First-principles data

Q: What does DFT-r2SCAN give for CsPbZrF7 (No. 12)?
A: The energy of formation is -3.4 eV per atom.

Q: What does DFT-r2SCAN give for RbCuSe (No. 194)?
A: The energy of formation is -0.8 eV per atom.

Q: What does DFT-PBE give for SrGe2 (P-3m1)?
A: The density is 4.96 g/cm³, the energy above competing phases is -37 meV/atom, the cohesive energy is 3.52 eV/atom and the states at Fermi level is 0.14 per eV per atom.

Q: What does r²SCAN+rVV10 give for Th4B (No. 221)?
A: The density is 10.81 g/cm³, the energy above competing phases is 262 meV/atom, the cohesive energy is 6.25 eV/atom and the states at Fermi level is 1.12 per eV per atom.

Q: What does BEEF-vdW, on RPBE's structures give for the (0001) surface of PtIn (P6/mmm)?
A: The adsorption energy of COOH by BEEF-vdW is -0.41 eV, the adsorption energy of HCOO by BEEF-vdW is -1.01 eV and the adsorption energy of COOH less that of HCOO by BEEF-vdW is 0.60 eV.

Q: What does r²SCAN+rVV10 give for Mg2P2Se6 (No. 148)?
A: The density is 4.06 g/cm³, the energy above competing phases is -94 meV/atom and the cohesive energy is 3.42 eV/atom.

Task: estimate the DFT-r2SCAN result for EuRu2CP (No. 63).
Answer: density 8.78 g/cm³, energy above competing phases -3 meV/atom, cohesive energy 5.78 eV/atom and states at Fermi level 0.74 per eV per atom

Task: estimate the DFT-r2SCAN result for NaMgAlF6 (P312).
Answer: energy of formation -3.7 eV per atom

Q: What does DFT-r2SCAN give for VO(PO4) (P4/n)?
A: The energy of formation is -2.4 eV per atom.
As measured, VO(PO4) (phase not stated) has a formation enthalpy of -1658.5 kJ/mol (298 K).

Q: What does our DFT code (PBEsol) give for Si: the Si(001) surface with 2 P and 4 H added, structure 885ca4?
A: The energy from the start is -0.54 eV.

Task: estimate the DFT-r2SCAN result for LaBiO2Cl2 (No. 11).
Answer: volume 19 Å³ per atom

Q: What does DFT-PBE give for a (101)-oriented KCu2Se2 surface (No. 139)?
A: The surface energy is 0.3 J/m².

Q: What does PET-OMat, on slabs that it relaxed and DFT didn't give for LaUO4 (R-3m)?
A: The mean surface energy of the equilibrium shape, from slabs that a learned potential alone relaxed is 0.59 J/m², the share of the equilibrium shape on its main form of face, from slabs that a learned potential alone relaxed is 94 %, the flatness of the equilibrium shape, from slabs that a learned potential alone relaxed is 1, the elongation of the equilibrium shape, from slabs that a learned potential alone relaxed is 1.67 and the sphericity of the equilibrium shape, from slabs that a learned potential alone relaxed is 0.79.

Q: What does r²SCAN+U give for barite-type BaCrO4?
A: The density is 4.55 g/cm³ and the energy above competing phases is -171 meV/atom.
As measured, it has a density of 4490 kg/m³ (293 K).

Q: What does VASP (PBEsol with hybrid band edges) give for SnS alloyed with 50% SnSe, co-doped with 10^17 cm⁻³ Na and 10^16.3 cm⁻³ Cl and grown at 450 °C with an anion share of 1 (remark: in holes, at the solubility limit)?
A: The log10 of the doping limit per cm³ is 19.83.

Task: estimate the r²SCAN+rVV10 result for a (210)-oriented BaCa surface (No. 221) (remark: perhaps lowered by a distortion).
Answer: surface energy 0.5 J/m²

Task: estimate the DFT-r2SCAN result for PaRuSi2 (No. 63).
Answer: density 9.33 g/cm³, energy above competing phases 17 meV/atom, cohesive energy 6.28 eV/atom and states at Fermi level 0.69 per eV per atom

Q: What does DFT-PBE give for the H3C–Si(NH)–O–Si(O)–H surface dimer (ε = +1.5%)?
A: The strain and crowding energy is 1.52 eV per dimer and the ionisation energy is 4.26 eV.

Task: estimate the DFT-r2SCAN result for Ir5In2Ga4 (No. 139).
Answer: net moment 0.0 μB per atom

Task: estimate the r²SCAN+rVV10 result for Ta2NbBi (No. 123).
Answer: cohesive energy 6.49 eV/atom and states at Fermi level 0.948 per eV per atom

Task: estimate the HSE06 level and multiphonon plus radiative capture, with detailed balance result for the (Mg, P) pair in the Al4Ga31In1N36 host.
Answer: DLTS peak temperature 575 K

Task: estimate the r²SCAN+rVV10 result for Cs2HfI6 (Fm-3m).
Answer: energy of formation -1.5 eV per atom

Task: estimate the r²SCAN, harmonic result for VCoSb (No. 216).
Answer: lowest optical phonon at Γ (negative if imaginary) by r2SCAN 216 cm⁻¹, highest phonon at Γ without the LO shift by r2SCAN 240 cm⁻¹, lowest phonon among the waves that double the cell (negative if imaginary) by r2SCAN 67 cm⁻¹, most imaginary phonon (negative, or 0 if there is none) by r2SCAN -85 cm⁻¹ and top of the phonon spectrum by r2SCAN 249 cm⁻¹

Task: estimate the r²SCAN+rVV10 result for L12 La3In (Pm-3m).
Answer: energy of formation -0.4 eV per atom

Task: estimate the DFT-r2SCAN result for CeRh6Si4 (No. 187).
Answer: energy of formation -1.0 eV per atom

Q: What does r²SCAN+rVV10 give for CdI2-type MnI2?
A: The calculated least direct gap is 2.54 eV.
When MnI2 (P-3m1) is measured, the band gap is 4.4 eV (film, 1 layer, scanning tunnelling microscopy and spectroscopy).

Task: estimate the DFT-r2SCAN result for Y2Mg2Nb3B12 (R-3m).
Answer: volume 11 Å³ per atom

Q: What does r²SCAN+rVV10 give for NaAg2TaTe4 (I-42m)?
A: The volume is 30 Å³ per atom.

Q: What does DFT-PBE give for a (110)-oriented B2 VTc surface?
A: The surface energy is 3.0 J/m².

Task: estimate the r²SCAN+rVV10 result for RhTeCl (No. 59).
Answer: energy of formation -0.6 eV per atom

Q: What does r²SCAN+rVV10 give for a (01-18)-oriented Ba3Si4H2 surface (No. 166)?
A: The work function is 2.8 eV.

Task: estimate the DFT code (PBE, 216 sites) and PyCCE result for NV⁻ in diamond at (−1.8, −1.8, −1.8)% strain, 3.55% ¹³C.
Answer: contact coupling a of ¹³C at C1 130 MHz, nuclear memories per centre 1.21, Ramsey time T2* 0.421 µs and Hahn-echo time T2 0.267 ms